Within r2SCAN+rVV10, Ta4Te7S in Pm (+4.5% biaxial strain in the (001) plane, other dimensions held) is found to have a calculated energy gap of 0.00 eV.

3R-MoSe$_{2}$ (-2% uniaxial strain along [0001]) was studied in PET-OMat-S+D3(BJ) (machine-learned potential), where its V/N equals 19.4 Å^3/atom.

Within DFT-r2SCAN, NaLi$_{2}$CrO$_{4}$ in I$\bar{4}$2m, No. 121 (at 7.5 GPa) is found to have a calculated energy gap of 0.00 eV.

Within DFT-HSE06, rock-salt YS is found to have a V/N of 20.8 Å^3/atom. In experiments on YS (Fm-3m), the volume is 20.65 Å³/atom (diffraction).

cubic BaMoO$_{3}$ was studied in DFT-HSE06, where its calculated energy gap equals 0.00 eV.

Within DFT-r2SCAN, ZrPo in P6$_{3}$/mmc, No. 194 (remark: without LO-TO splitting) is found to have a highest phonon wavenumber at q = 0 (without LO–TO splitting) of 178 1/cm.

SrAu$_{2}$Ga$_{2}$ in P4/nmm, No. 129 (at 1 GPa) was studied in DFT (LDA), where its V/N equals 20.2 Å^3/atom.

Within TASK, Ga$_{7}$P$_{4}$As$_{3}$ in R3m, No. 160 is found to have a calculated E$_{g}$^dir of 1.853 eV.

Nd$_{2}$InNO$_{3}$ in I4mm, No. 107 was studied in MACE-MPA-0 (machine-learned potential), where its V/N equals 15.5 Å^3/atom.

Within PET-MAD-S 1.6 (machine-learned potential), MgBeHg$_{4}$S$_{6}$ in Cm, No. 8 is found to have a formation energy of -0.63 eV atom⁻¹.

Within DFT-HSE06, Nb$_{7}$Ru in Im$\bar{3}$m, No. 229 is found to have a DOS within ~0.2 eV of E$_{F}$ of 0.947 states/eV per atom.

Within r2SCAN+rVV10, H$_{4}$MnAs$_{3}$NS$_{6}$ in R3, No. 146 (+1.5% biaxial strain in the (0001) plane) is found to have a V/N of 18.0 Å^3/atom. As measured, unstrained H4MnAs3NS6 (R3) has a volume of 17.63 Å³/atom (93 K, diffraction).

Within r2SCANh, NaLi$_{2}$AcP$_{2}$ in P$\bar{3}$m1, No. 164 is found to have a calculated energy gap of 1.63 eV.

Within DFT-r2SCAN, Sr$_{4}$Bi$_{2}$O in I4mm, No. 107 is found to have an incompressibility of 38 GPa.

CdHgTiSe$_{4}$ in I$\bar{4}$, No. 82 was studied in DFT-r2SCAN, where its calculated E$_{g}$^dir equals 1.585 eV.

Within PET-OMat-S (machine-learned potential), NaInTe in Cmcm, No. 63 is found to have a lowest zone-center optical phonon frequency (negative if imaginary) of 33.10 1/cm.

PbSnO2 in Pmmn was studied in sX-LDA, where its calculated E$_{g}$^dir equals 0.614 eV and its median photon energy hν for optical transitions equals 2.886 eV.

Within WC, Cu$_{3}$AgIn$_{5}$ in I$\bar{4}$m2, No. 119 (remark: doubtful: it includes the strain energy of another functional's geometry) is found to have a formation energy of 0.00 eV atom⁻¹.

C$_{3}$H$_{5}$I$_{5}$NNb in Pna2$_{1}$, No. 33 was studied in HSE06+D3(BJ), where its formation energy equals -0.38 eV atom⁻¹.

TiTe2 in C2/m was studied in SevenNet-0 (machine-learned potential) (remark: doubtful: it includes the strain energy of another functional's geometry), where its formation energy equals -0.74 eV atom⁻¹. As measured, TiTe2 (P-3m1) has a formation enthalpy of -50.9 kcal/mol.

CoAu$_{5}$In$_{2}$Bi$_{2}$ in P3m1, No. 156 was studied in mBEEF (remark: doubtful), where its DOS within ~0.2 eV of E$_{F}$ equals 0.419 states/eV per atom.

CsCuAs in C2/m, No. 12 (-0.5% biaxial strain in the (100) plane) was studied in r2SCAN+D3(BJ), where its DOS within ~0.2 eV of E$_{F}$ equals 0.611 states/eV per atom.

OI$_{2}$ in I4$_{1}$/amd, No. 141 (at 0.5 GPa) was studied in r2SCAN+D3(BJ), where its unit-cell parameter a equals 8.417 Å and its ρ equals 5.592 g/cc.

Zn$_{2}$PN$_{3}$ in Cmce, No. 64 was studied in GLLB-SC, where its calculated energy gap equals 2.72 eV. In experiments on Zn2PN3 (Cmc21), the band gap is 3.7 eV (powder, diffuse reflectance).

Ni$_{3}$CuO in Pm$\bar{3}$m, No. 221 was studied in DFT-PBEsol, where its Poisson's ratio ν$_{H}$ in the Hill approximation equals 0.377, its polycrystalline longitudinal sound velocity equals 5.764 km s⁻¹, its polycrystalline shear wave velocity equals 2.563 km s⁻¹ and its θ$_{D}$^el equals 395.6 K.

Within DFT-r2SCAN, orthorhombic MnCoSi in Pnma, No. 62 (+2% uniaxial strain along [010]) is found to have a DOS within ~0.4 eV of E$_{F}$ of 0.297 states/eV per atom, a spin polarisation near the Fermi level of 4.13 %, a largest on-site spin moment of 3.445 μB, a strain energy per atom of 2.817 meV atom⁻¹ and a uniaxial stress (tension positive) of 3.887 GPa. Measurements on unstrained MnCoSi (Pnma) find an ordered moment of 2.6 μB (for Mn, at 4.2 K, by neutron diffraction).

Within SOGGA11, Ag$_{4}$CuIn$_{3}$ in P3m1, No. 156 is found to have a V/N of 20.5 Å^3/atom.

Co2Pd4Ni3 in C2/m was studied in EAM (force field), where its lowest zone-center optical phonon frequency (negative if imaginary) equals 69.19 1/cm.

Zn$_{3}$Al$_{3}$Si$_{2}$TaO$_{14}$ in P321, No. 150 was studied in r2SCAN-L, where its effective mass of electrons equals 0.46 m0.

GeMnSe$_{4}$ in C2/m, No. 12 was studied in r2SCAN+rVV10, where its formation energy equals -0.44 eV atom⁻¹.

Within PET-OMAD-S (machine-learned potential), TiMoCN in R3m, No. 160 is found to have an incompressibility of 286 GPa.

InAlB2P4 in I-42m was studied in v2-sregTM, where its calculated energy gap equals 0.72 eV.